First-principles data

Q: What does HSE06@PBE give for the (100) surface of HgMg2SeTe2 in Imm2 (9.0 Å film)?
A: The computed smallest direct gap is 2.242 eV.

Task: estimate the HSE06 result for a (11-20)-oriented B2NP surface in R3m, rhombohedral (film 10.2 angstroms in thickness) (remark: doubtful: the step to a band edge, which was taken from another method's bands, may not hold here).
Answer: computed smallest direct gap 1.614 eV

Q: What does LDA give for AuI in P42/ncm?
A: The computed smallest direct gap is 1.508 eV.

Q: What does rev-vdW-DF2 give for ScGeSbTe4 in R3m, rhombohedral?
A: The computed smallest direct gap is 0.228 eV.

Q: What does LDA give for a 2D slab of ordered PtS0.25Se1.75 in Pm, monoclinic (number of layers: 1)?
A: The computed smallest direct gap is 1.474 eV.

Q: What does PBE0@PBE give for the (010) facet of sinoite (disilicon dinitride oxide) (film 8.3 angstroms in thickness)?
A: The computed smallest direct gap is 5.192 eV.

Q: What does PBE+rVV10L give for a 2D slab of β-lead monoxide (number of layers: 1)?
A: The computed smallest direct gap is 2.803 eV.
When bulk PbO (P4/nmm) is measured, the smallest direct gap is 2.84 eV (300 K, optical absorption).

Task: estimate the HSE06@PBE result for a 2D slab of hexagonal gallium(II) sulfide (2-layer slab).
Answer: computed smallest direct gap 3.106 eV
Experiment gives bulk GaS (P63/mmc) a smallest direct gap of 2.79 eV (powder, diffuse reflectance).